DFT results

PBEsol+DMFT run on Mn2FeGa intermetallic in P4/mmm, tetragonal finished: largest long-lived d-shell local moment in the paramagnetic state = 2.074 Bohr magnetons, largest instantaneous d-electron local moment = 2.733 Bohr magnetons
r2SCAN run on Na2AcYS4 (sodium actinium yttrium sulfide) in P2/m, monoclinic, under an applied pressure of 6 GPa finished: calculated E_gap = 2.53 eV
LDA run on AlVO4 in F-43m finished: wavenumber of the lowest-lying optical phonon at the Brillouin zone centre (negative if imaginary) = -54.10 cm^-1
GFN1-xTB (tight binding) run on anatase TiO2 in I41/amd, +1% biaxial strain in the (100) plane finished: mean atomic volume = 10.3 Å^3/atom [experiment: unstrained TiO2 (I41/amd): volume = 11.36 Å³/atom (diffraction)]
PET-MAD-S 1.6 (machine-learned potential) run on NbPt3 intermetallic in P4/mmm, tetragonal finished: wavenumber of the lowest-lying optical phonon at the Brillouin zone centre (negative if imaginary) = 77.95 cm^-1
PET-MAD-S 1.6 (machine-learned potential) run on TaNbBi2 intermetallic in Pmm2, orthorhombic, ε_biax = +1% in the (010) plane finished: mean atomic volume = 23.1 Å^3/atom
MACE-MPA-0 (machine-learned potential) run on TaRhRu2 intermetallic in I-4m2, tetragonal finished: mean atomic volume = 14.9 Å^3/atom
r2SCAN run on In5SnSb3Te in P1, -3.6% uniaxial strain along [010], other dimensions held finished: ⟨dNN⟩ = 2.785 angstrom, distance from antimony to the closest atom in its first coordination shell = 2.787 angstrom, maximum first-shell Sb–neighbour separation r_max = 2.822 angstrom
MACE-MPA-0 (machine-learned potential) run on CaF2-type cobalt disilicide finished: ΔEf = -0.49 eV/atom [experiment: formation enthalpy = -102.9 kJ/mol, or -0.3555 eV/atom]
HSE06 run on CGeSi4 in P3m1, trigonal finished: density of electronic states g(E) within roughly 0.2 eV on either side of the Fermi level = 0.035 states/eV per atom
r2SCAN0+SOC run on β-hafnium nitride bromide in R-3m, rhombohedral finished: calculated E_gap = 3.69 eV
PBEsol run on AgCr4NiS8 (silver chromium nickel sulfide) in F-43m, cubic (remark: doubtful) finished: calculated E_gap = 0.00 eV